intermetallic AuNiSn<sub>4</sub> (P4/mmm) by WC => density of electronic states g(E) within roughly 0.4 eV on either side of the Fermi level 0.470 states/eV per atom
potassium titanium hydride K<sub>2</sub>TiH<sub>5</sub> (P4/mmm), at the lattice parameters of K<sub>2</sub>CrH<sub>5</sub> by GGA-PBEsol => ⟨d<sub>NN</sub>⟩ 2.053 Å, mean bond length between the Ti site and its 6 nearest neighbours 1.819 Å
Mg<sub>2</sub>HgZnTeS<sub>3</sub> (Cm) by GGA-PBEsol => bulk modulus K 55 GPa
Co3Nb2O8 (P-1) by HSE => volume per atom 11 Å³/atom
Sc3In3Ga2N8 (P2/m), +1.2% biaxial strain in the (010) plane by GGA-PBEsol => lowest optical phonon frequency at Γ (imaginary shown as negative) -31.81 cm^-1, average high-frequency dielectric constant 9.774, directionally averaged long-wavelength refractive index 3.126
L12 Ag<sub>3</sub>Mg by HSE => density of electronic states g(E) within roughly 0.2 eV on either side of the Fermi level 0.289 states/eV per atom
Hg<sub>2</sub>SiSeS<sub>3</sub> (P1) by LDA => calculated direct band gap 1.107 eV
intermetallic VPd<sub>2</sub>Al (Fm-3m) by AM05 (remark: not the ground state) => lowest optical phonon frequency at Γ (imaginary shown as negative) 107.2 cm^-1
lithium sodium gallium sulfide LiNaGa<sub>2</sub>S<sub>4</sub> (I-4) by revTPSS => formation energy from the elements -1.0 eV atom⁻¹
Na<sub>2</sub>Mg<sub>2</sub>PAs (P4mm) by GGA-PBEsol (remark: without LO-TO splitting) => highest phonon wavenumber at q = 0 (without LO–TO splitting) 337 cm^-1
LuScZnIn (I4/mmm), +1.5% biaxial strain in the (110) plane by HSE => volume per atom 22 Å³/atom
TiGeN<sub>2</sub>O (Cc) by HSE => calculated direct band gap 4.077 eV
half-Heusler LiZnAs (F-43m) by GGA-PBEsol => Poisson's ratio (Hill) 0.207, v<sub>L</sub> (polycrystal) 4.980 km/s, polycrystalline transverse sound velocity 3.026 km/s, Θ<sub>D</sub> (elastic) 387.4 K
MgTiRuIr (F-43m) by mTASK => density of electronic states g(E) within roughly 0.2 eV on either side of the Fermi level 0.571 states/eV per atom, average electron speed at the Fermi level 5.446 10⁵ m/s
Ga<sub>5</sub>P<sub>2</sub>As<sub>3</sub> (Cm), at 6 GPa by AM05 => calculated direct band gap 1.409 eV [experiment: GaAs0.6P0.4 (alloy, F-43m) at ambient pressure: band gap = 1.91 eV (300 K)]
Sc2Ni4BCSi2 (Amm2) by PET-OMat-S (machine-learned potential) => bulk modulus K 177 GPa